Experiment gives CaO (Fm-3m) a thermal conductivity of 14 W/(m K) (ceramic, pore-free) and a thermal conductivity of 30 W/(m K) (300 K). According to r2SCAN+U+rVV10, rock-salt CaO has a κ_ph,a (300 K, r2SCAN+U BTE) of 31.83 W/(m·K), a κ_lat,b (300 K, BTE, r²SCAN+U) of 31.83 W/(m·K), a phonon thermal conductivity in the c direction at 300 K from the BTE with r2SCAN+U force constants of 31.83 W/(m·K), a r2SCAN+U BTE 4ph share of heat-carrying phonon scattering at T = 300 K of 9.7 %, a phonon mean free path at 50% cumulative lattice thermal conductivity at 300 K (BTE, r2SCAN+U) of 34.7 nm and a κ_l,avg (300 K, isotopically pure, BTE, r²SCAN+U) of 33.38 W/(m·K).

At the HSE level, CdZnTe2 [I-42d] shows a theoretical energy gap of 1.81 eV.

According to r2SCAN with the gap of HSE06, with independent particles, SrLaGaO4 [Cmcm] has a highest principal refractive index n_max (450 nm) of 2.07.

According to perturbation theory (r2SCAN), Zn3TeSe2 [Cc] has an ε_∞ (AMSET input) of 7.0.

According to r²SCAN, the (321) surface plane of Zr5Si3 [I4/mcm] has an electron work function of 3.64 eV.

At the r²SCAN level, InSiO3 [P-31m] shows a volume per atom of 13.5 Å3/atom.

According to r²SCAN, Li3Mg8Ag [C2/m] has a volume per atom of 20.1 Å3/atom.

At the Boltzmann equation in r2SCAN+U level, CaCoTi(AsO4)3 [R3c] shows a relative contribution of phonon coherences to the lattice thermal conductivity at 300 K (BTE, r2SCAN+U) of 55.01 % and a mean fractional linewidth ⟨Γ/ω⟩ at T = 300 K from the r2SCAN+U phonon Boltzmann equation of 6.16 %.

According to r²SCAN, the (0001) surface plane of FeNb3S6 [P6322] has a surface energy σ of 0.62 J/m^2.

According to r²SCAN, TiCr2Po4 [C2/m] has a largest site-resolved magnetic moment of 3.60 Bohr magnetons, a magnetization of 0.48 T, a magnitude of the spin polarization at the Fermi level of 95 % and a magnetic energy difference ΔE = E_other − E_FM (lowest-energy other order) of 33 meV per magnetic atom.

According to r²SCAN, Sr6Y2Al4O15 [C2] has a volume per atom of 14.4 Å3/atom.

According to revTPSS, TcIr4 [I4/m] has a total magnetic moment per atom of 0.00 μB per atom.

According to r2SCAN+rVV10, for the best-conducting or the mean polarisation, La4GeTe3 [Cmmm] has an E_pl of the lowest plasmon mode (best-conducting or average polarization) of 1.16 eV.

At the r²SCAN level, AlSnO3 [P-31m] shows a bulk modulus B_0 of 117 GPa.

According to r²SCAN, V2GaN [P63/mmc] has a ΔH_f of -0.87 eV/atom.

At the a photodiode's simulation (drift-diffusion from r2SCAN and HSE06, with an input set by hand) level, ordered Mg0.25Hg0.25Zn0.5S [I-42m] (wavelength: 355, thickness: 2000, diameter: 50, bias: 3, gap: HSE06, bands: semilocal, hole mobility: 130) (remark: with an input set by hand) shows a PD bandwidth of 6.34 GHz, a photodiode quantum efficiency (QE) at 355 nm of 100 %, a bandwidth-efficiency product (BEP) of 6.34 GHz and a photodiode saturation current density of 331.7 A/cm².